{"formula": "Pt4GeSi3", "sg": "Pmc21", "case": "-1% uniaxial strain along [010]", "xc": "r2SCAN", "lattice constant a [Å]": 3.640, "b lattice parameter [Å]": 11.92, "lattice constant c [Å]": 5.680, "density [g/cm3]": 12.63, "average nearest-neighbor distance ⟨d_NN⟩ [Å]": 2.427, "smallest first-neighbour distance of germanium [Å]": 2.486}
{"formula": "hexagonal CsMgCl3", "sg": "P63/mmc", "xc": "PBE0@PBE", "calculated VBM–CBM gap [eV]": 7.21, "experiment": "band gap = 8.5 eV"}
{"formula": "rhombohedral Hf2Si3C5", "sg": "R3m", "xc": "PBEsol", "lattice constant a [Å]": 3.241, "lattice constant c [Å]": 40.90, "density [g/cm3]": 6.712, "average nearest-neighbor distance ⟨d_NN⟩ [Å]": 1.959}
{"formula": "SnS", "case": "sheet", "xc": "PBE", "EA [eV]": 3.16}